First-principles data

At the PBE level, cobalt silicide (CoSi) [Fm-3m] shows a volume of 12.7 A^3/atom. At the rev-vdW-DF2 level, chromium niobium selenide (CrNbSe4) [P-6m2] (remark: doubtful) shows a crystal density of 6.277 g/cm3, an average nearest-neighbor distance of 2.523 Å, an a-axis lattice constant of 3.333 Å, a c of 12.67 Å and an average distance from the Cr site to its 6 nearest neighbors of 2.460 Å. At the MACE-MPA-0 (machine-learned potential) level, PbSrZr2O6 [P4/mmm] shows a relative energy E_rel (reference: Amm2 structure) of 28.09 meV/atom. At the PBEsol level, corundum V2O3 [R-3c] (+1.2% uniaxial strain along [0001]) shows an a-axis lattice constant of 4.752 Å, a c of 14.40 Å, a crystal density of 5.302 g/cm3, an average nearest-neighbor distance of 1.951 Å, a shortest O–neighbor distance in the first coordination shell of 1.951 Å and a longest O bond length in the first coordination shell of 2.013 Å. Experiment gives unstrained V2O3 (R-3c) a density of 4.87 g/cm³ (293 K). Experiment gives unstrained V2O3 (corundum, R-3c) a = 4.952, c = 14.003 Å (single crystal, metallic phase). According to r2SCAN, RuNiSi2 [Pmc21] (remark: doubtful: it includes the strain energy of another functional's geometry) has a heat of formation of -0.56 eV/atom. At the PBE+U level, barium magnesium cobalt fluoride (Ba4Mg3CoF16) [Cm] shows a net magnetization of 0.12 μ_B/atom. At the SevenNet-0 (machine-learned potential) level, SrCaPd4As4 [C2/m] shows a volume of 20.0 A^3/atom. At the HSE06 level, ZrSiSe [P4/nmm] (with the lattice vectors of ZrSiTe) shows a calculated bandgap of 0.00 eV. At the PBE level, tantalum vanadium selenide (TaVSe5) [I4mm] (at a pressure of 1.5 GPa) shows a net magnetization of 0.00 μ_B/atom. At the PBE level, CuAsSe2 [P-4m2] (remark: doubtful: it includes the strain energy of another functional's geometry) shows a relative energy E_rel (reference: R3m structure) of 11.41 meV/atom. According to rev-vdW-DF2, wurtzite ZnS [P6_3mc] (+1.5% uniaxial deformation along [0001]) (remark: without LO-TO splitting) has a highest Γ-point phonon frequency of 321 cm^-1. Measurements on unstrained ZnS (F-43m) find a highest zone-centre phonon of 277.5 cm⁻¹ (16 K, Raman scattering). According to r2SCAN, TaSi3C4 [P3m1] (+3% uniaxial deformation along [11-20]) has an a-axis lattice constant of 3.148 Å, a c of 21.05 Å, a crystal density of 5.661 g/cm3, an average nearest-neighbor distance of 1.928 Å, a shortest Si–neighbor distance in the first coordination shell of 1.890 Å and a longest Si bond length in the first coordination shell of 1.941 Å. According to PBE, RhCo6Ni5 intermetallic [P3m1] (+0.8% uniaxial deformation along [0001]) has an a-axis lattice constant of 2.527 Å, a c of 24.57 Å, a crystal density of 9.165 g/cm3, an average nearest-neighbor distance of 2.482 Å, a shortest Rh–neighbor distance in the first coordination shell of 2.527 Å and a longest Rh bond length in the first coordination shell of 2.641 Å. According to MACE-MPA-0 (machine-learned potential), tantalum zirconium carbide (TaZr3C4) [P-6m2] has a bulk modulus of 193 GPa. According to PBE, beta-quartz SiO2 (uniaxial [1-100] strain of +4.5%, laterally clamped) (remark: doubtful) has a harmonic mean of the directional hole effective masses of 2.720 m₀. At the PBEsol level, magnesium copper zinc sulfide (Mg2CuZnS4) [P4mm] shows a heat of formation of -0.87 eV/atom.